DFT results

Cs2F10O2Sb2 [P2/m, #10] was studied in HSE06, where its calculated minimum direct band gap equals 5.14 eV.
Within HSE06, the lead magnesium selenide Pb4MgSe5 [C2/m, #12] is found to have a calculated minimum direct band gap of 1.28 eV.
the copper tantalum oxide CuTa3O8 [P-1, #2] was studied in HSE06, where its calculated minimum direct band gap equals 2.11 eV.
KNaRuOsO6 [R-3] was studied in HSE06, where its calculated minimum direct band gap equals 1.35 eV.
Within HSE06, La2SnS5 [Pbam] is found to have a calculated minimum direct band gap of 0.73 eV.
GaGePSi [Pmn21, #31] was studied in r2SCAN+rVV10, where its calculated minimum direct band gap equals 1.07 eV.
the barium terbium sulfide BaTb2S4 [Pnma, #62] was studied in HSE06 (remark: 4f levels left out), where its calculated minimum direct band gap equals 2.57 eV and its calculated SOC-corrected band gap equals 2.55 eV.
Within r²SCAN, KCaWReO8 [P2/c] is found to have a calculated minimum direct band gap of 3.57 eV.
Measurements on CsSnCl3 (cubic perovskite, Pm-3m) find a band gap of 2.83 eV (powder, 300 K, UV-visible diffuse reflectance). Within HSE06, CsSnCl3 (cesium tin chloride) [R3c, #161] is found to have a calculated minimum direct band gap of 3.47 eV.
HfTeSe [P63mc] was studied in HSE06, where its calculated minimum direct band gap equals 1.32 eV.
Cu3S3TeV [R3m, #160] was studied in HSE06, where its calculated minimum direct band gap equals 2.02 eV.
Within HSE06, the lanthanum technetium oxide LaTcO5 [I41/amd, #141] is found to have a calculated minimum direct band gap of 3.17 eV and a calculated SOC-corrected band gap of 3.10 eV.
Within HSE06, CuHMgO5V [P212121, #19] is found to have a calculated minimum direct band gap of 3.90 eV.
Within HSE06, PRhTe [Pbca, #61] is found to have a calculated minimum direct band gap of 1.44 eV.
the scandium titanium oxide Sc2Ti2O7 [C2/m, #12] was studied in HSE06, where its calculated minimum direct band gap equals 4.49 eV and its density equals 3.75 g/cc.
Within HSE06, the barium lanthanum platinum oxide BaLa2PtO5 [P4/mbm, #127] is found to have a calculated minimum direct band gap of 3.96 eV.
Within HSE06, the calcium tin oxide Ca9Sn3O2 [P-3m1, #164] is found to have a calculated minimum direct band gap of 0.63 eV.
Within HSE06, the silver tantalum telluride Ag3TaTe4 [P-43m, #215] is found to have a calculated minimum direct band gap of 2.29 eV.
Within HSE06, GeS2Sn [P21/m, #11] is found to have a calculated minimum direct band gap of 1.54 eV.
Within HSE06, the yttrium bismuth gold oxide YBi7Au4O18 [P1, #1] is found to have a calculated minimum direct band gap of 2.50 eV.
Within HSE06, B3BiC3PdSc2 [R3, #146] is found to have a calculated minimum direct band gap of 0.51 eV.
In the lab, Ca2Nb2O7 (P21) shows a density of 4.39 g/cm³. In the lab, Ca2Nb2O7 (phase not stated) shows a band gap of 4.3 eV (powder). Within HSE06, monoclinic calcium pyroniobate is found to have a calculated minimum direct band gap of 4.70 eV, a calculated SOC-corrected band gap of 4.69 eV, a density of 4.49 g/cc and an E_hull (compound itself excluded from the hull) of -20 meV atom⁻¹.
Experiment gives ZnSiAs2 (I-42d) a smallest direct gap of 2.13 eV (chalcopyrite, 298 K), a band gap of 1.7 eV (chalcopyrite, 300 K, direct) and a density of 4.7 g/cm³ (chalcopyrite). chalcopyrite zinc silicon arsenide was studied in HSE06, where its calculated minimum direct band gap equals 1.79 eV, its calculated SOC-corrected band gap equals 1.72 eV, its density equals 4.66 g/cc and its E_hull (compound itself excluded from the hull) equals -92 meV atom⁻¹.
Al5Ca4FeH2O26Si6 [Pm, #6] was studied in r2SCAN+U, where its calculated minimum direct band gap equals 2.79 eV.